First-principles data

NiFe2Ru (#123), pressurized to 10 GPa by DFT-LDA -> magnetic moment 1.18 μB per atom
tungsten diselenide, ultrathin sheet by AM05 -> electron affinity 3.53 eV
TiNbSiGe (#47) by DFT (PBEsol) -> formation energy -0.42 eV per atom
α-boron, uniaxial [1-100] strain of +3% by GW (G0W0@PBE) -> calculated band gap 2.04 eV; vs lab value: unstrained B (phase not stated): band gap = 1.55 eV (298 K)
HfC (P63mc) by WC -> calculated smallest direct gap 0.804 eV
Co3Ir (P4/mmm), on the lattice of Co3Cu by DFT-LDA -> density of states within about 0.2 eV of the Fermi level 1.310 states/eV per atom, mean Fermi velocity 3.092 10⁵ m/s, spin polarisation near the Fermi level -17.44 %, largest spin moment on one atom 1.616 μB
Ga6PAs2Sb3 (#156) by DFT (PBE) -> volume 26.4 Å³ per atom
Al2TiLa3O9 (#65), (001) biaxial strain, ε = -0.8% by r2SCAN meta-GGA -> longest distance from Ti to its first shell of neighbours 1.977 Å, strain normal to the (001) plane 0.635 %
gallium-I, uniaxial [010] strain of +0.8% by MACE-MPA-0 (machine-learned potential) -> volume 20.3 Å³ per atom; vs lab value: unstrained Ga (Cmce): volume = 19.59 Å³/atom (diffraction)
delta3-molybdenum mononitride by DFT-LDA (remark: doubtful: it includes the strain energy of another functional's geometry) -> formation energy -0.86 eV per atom; vs lab value: MoN (phase not stated): formation enthalpy = -17 kcal/mol
Ba3NP (#221) by MACE-MPA-0 (machine-learned potential) -> shear modulus (Hill average) 20.40 GPa, Young's modulus (Hill average) 51.74 GPa, elastic constant C11 72.57 GPa, elastic constant C12 19.43 GPa, elastic constant C44 17.09 GPa, Poisson's ratio (Hill average) 0.268
h-boron nitride, pressurized to 3 GPa by HSE06@PBE -> calculated smallest direct gap 4.565 eV; vs lab value: BN (hexagonal layered, P63/mmc): smallest direct gap = 6.36 eV (film, 300 K, photocurrent excitation spectroscopy)
Sr2RbCsI6 (#123), pressurized to 2 GPa by DFT (PBEsol) -> lattice constant a 6.114 Å, lattice constant c 12.23 Å, density 4.195 g/cm³, mean distance to the nearest neighbour 3.308 Å, shortest distance from Cs to its first shell of neighbours 4.324 Å, longest distance from Cs to its first shell of neighbours 4.343 Å
ZnCdS2 (#156), (11-20) biaxial strain, ε = -1% by Stillinger-Weber (force field) -> energy relative to the unstrained cell 2.121 meV/atom, mean in-plane stress, positive in tension -1.562 GPa
MgGeNP (#156), under uniaxial strain of +2% in the [11-20] direction, other dimensions fixed by DFT (PBEsol) (remark: without LO-TO splitting) -> highest zone-center phonon 698 cm⁻¹
Nb2CAs MAX phase (#194), (0001) biaxial strain, ε = +1.2% by r2SCAN meta-GGA -> volume 14.6 Å³ per atom